ordered TiSi₀.₅Ge₀.₅ (space group P-6m2) was studied in DFT (LDA), where its volume equals 16.5 A^3/atom. TaNbSe₅ (space group Pm) was studied in PET-OMAD-S (machine-learned potential), where its volume equals 30.1 A^3/atom. Within DFT-PBEsol, Hf₂Li (space group I4/mmm) is found to have a volume of 20.3 A^3/atom. Within DFT-PBEsol, ordered Si₀.₅Sn₀.₅ (space group Cm) is found to have a volume of 26.7 A^3/atom. Within DFT-PBE, ErNbO₄ (space group Cmmm) is found to have a volume of 13.4 A^3/atom. Within DFT-PBE, cubic Ba₂BiTaO₆ (space group Fm-3m) ((001) in-plane biaxial strain of +0.8%) is found to have a volume of 16.5 A^3/atom. Within PBEsol+D3(BJ), ordered Na₀.₅Li₀.₅S (space group P3m1) is found to have a volume of 18.0 A^3/atom. ordered Sn₀.₅Si₀.₅O₂ (space group P2) was studied in MACE-MPA-0 (machine-learned potential), where its volume equals 14.8 A^3/atom. Within DFT-PBEsol, FeCoNi (space group I4mm) is found to have a volume of 10.7 A^3/atom. Within Stillinger-Weber (force field), Hg5S3SeTe (space group Imm2) is found to have a volume of 27.2 A^3/atom. Within RPBE, ordered ZnS₀.₂Se₀.₆Te₀.₂ (space group Imm2) ((001) in-plane biaxial strain of -0.8%) is found to have a volume of 25.7 A^3/atom. Ta₂VN₃ (space group Pmn2₁) was studied in PET-OMat-S (machine-learned potential), where its volume equals 10.2 A^3/atom. Within MACE-MPA-0+D3(BJ) (machine-learned potential), Hg₆S₂SeTe₃ (space group Cm) ((001) in-plane biaxial strain of +2%) is found to have a volume of 31.4 A^3/atom. hexagonal GeO₂ was studied in rigid-ion Morse (force field), where its volume equals 16.6 A^3/atom. Experimentally, it has a volume of 13.53 Å³/atom (diffraction). HfSiC2 (space group Cm) was studied in SevenNet-0 (machine-learned potential), where its volume equals 12.9 A^3/atom. In₂GaTl₂Sb₅ (space group Imm2) was studied in MACE-MPA-0 (machine-learned potential), where its volume equals 35.5 A^3/atom. Within DFT-PBEsol, ordered Sc₀.₄In₀.₂Al₀.₄N (space group C2/m) is found to have a volume of 10.4 A^3/atom. Within DFT-PBE, BaCaRu2O6 (space group P4/mmm) is found to have a volume of 12.6 A^3/atom. Hf₂TiMoN₄ (space group R3m) ((11-20) in-plane biaxial strain of +2.25%) was studied in PET-OMAD-S (machine-learned potential), where its volume equals 10.8 A^3/atom. Within DFT-PBEsol, In3AlAs4 (space group Pmm2) is found to have a volume of 26.7 A^3/atom. PtCu₃ (space group Pm-3m) was studied in EAM (force field), where its volume equals 11.8 A^3/atom. cubic GeSe (at 4.5 GPa) was studied in MACE-MPA-0 (machine-learned potential), where its volume equals 21.3 A^3/atom. Experiment gives GeSe (Pnma) at ambient pressure a volume of 22.91 Å³/atom (diffraction). ZrSi₂ (space group Fddd) was studied in DFT (r2SCAN), where its volume equals 16.6 A^3/atom. As measured, ZrSi2 (Cmcm) has a volume of 16.71 Å³/atom (diffraction). Li3Ni3AgO8 (space group R-3m) (at 15 GPa) was studied in DFT-PBEsol, where its volume equals 8.2 A^3/atom.